DFT results

LDA gives tetragonal ZnCd3Se4 (I-42m) (-2.4% strain applied along the [110] axis) a theoretical band gap of 0.48 eV.

LAK predicts that GeSc2SeTe3 (Imm2) (+0.8% uniaxial strain along [010]) has a theoretical band gap of 0.50 eV.

PW91 gives rhombohedral LaCu2Si (R-3m) a theoretical band gap of 0.00 eV.

PBE predicts that cubic V4Ni4SnSi3 (P-43m) (-0.8% strain applied along the [111] axis) has a theoretical band gap of 0.00 eV.

PW91 gives trigonal GaAlN2 (P3m1) (-1% equibiaxial strain in (0001)) a theoretical band gap of 2.91 eV.

PBEsol predicts that rh-In2O3 has a theoretical band gap of 1.08 eV. Experimentally, it has an optical gap of 3.7 eV (corundum (α)).

HSE06@PBE gives a two-dimensional (2D) nanosheet of H2CdO2 (strained +2% along both in-plane axes) a theoretical band gap of 3.87 eV.

r2SCAN predicts that TaWRu2Co2 (Imm2) has a theoretical band gap of 0.00 eV.

PBE gives tetragonal Ni3Cu2Al5 (P4/mmm) (-1.5% strain applied along the [110] axis) a theoretical band gap of 0.00 eV.

PBEsol gives tetragonal ZrAgZnC2 (I-4m2) ((001) plane strained biaxially by -2.4%, remaining dimensions unchanged) a theoretical band gap of 0.00 eV.

PBEsol gives Sc7AlN8 (R-3m) a theoretical band gap of 0.00 eV.

HSE03 predicts that TiCuAl (P3m1) has a theoretical band gap of 0.00 eV.

PBE gives Ga4Al3P7 (R3m) a theoretical band gap of 1.57 eV.

PBEsol gives orthorhombic TaNbRu5Co (Immm) (uniaxially strained by +3% along [100], zero transverse strain) a theoretical band gap of 0.00 eV.

PBE predicts that monoclinic W3MoS4Te4 (Pm) has a theoretical band gap of 0.00 eV.

HSE06@PBE predicts that cubic RbPbI3 (Pm-3m) (under 2 GPa) has a theoretical band gap of 0.87 eV.

HSE06@PBE predicts that calcite-type GaBO3 (R-3c) (-1.2% equibiaxial strain in (0001)) has a theoretical band gap of 6.25 eV.

PBEsol predicts that Ga3As2Sb (P3m1) (on the lattice of In3As2Sb) has a theoretical band gap of 0.00 eV.

HSE06@PBE gives orthorhombic W3MoTe8 (Pmm2) (+1.5% equibiaxial strain in (010)) a theoretical band gap of 1.14 eV.

GFN1-xTB (tight binding) gives a sheet of PtSSe a theoretical band gap of 1.24 eV.

PBEsol gives ScZnTl (P63/mmc) a theoretical band gap of 0.00 eV.

GW (G0W0 from PBE) gives trigonal Te a theoretical band gap of 0.45 eV. Experiment gives Te (P3121) a band gap of 0.33 eV.

LDA predicts that a two-dimensional (2D) nanosheet of WMoS4 has a theoretical band gap of 1.70 eV.

r2SCANh predicts that tolbachite (CuCl2) has a theoretical band gap of 1.89 eV.

r2SCAN+D3(BJ) predicts that Sb8Se3Te (P3m1) has a theoretical band gap of 0.00 eV.

TPSS gives Pb2TiSnO6 (P4/mmm) a theoretical band gap of 1.86 eV.

LDA gives orthorhombic RuPtCu2Al8 (C222) ((001) plane strained biaxially by -2.25%, remaining dimensions unchanged) a theoretical band gap of 0.00 eV.

WC gives zinc-blende ZnSe (F-43m) a theoretical band gap of 1.00 eV. Experiment gives it a band gap of 2.69 eV (bulk, UV-Vis absorption).

PBE0@PBE predicts that hexagonal In2GaAlO6 (P-6m2) (+1.2% equibiaxial strain in (0001)) has a theoretical band gap of 4.07 eV.

GW (G0W0 from PBE) gives rhombohedral CsBiF6 (R-3) (+1% equibiaxial strain in (0001)) a theoretical band gap of 6.49 eV.

PBE predicts that beta-Ge3N4 (P63/m) (+2.4% strain applied along the [0001] axis) has a theoretical band gap of 1.69 eV.

PBE0@PBE gives Li4GeO4 (P-1) a theoretical band gap of 6.56 eV.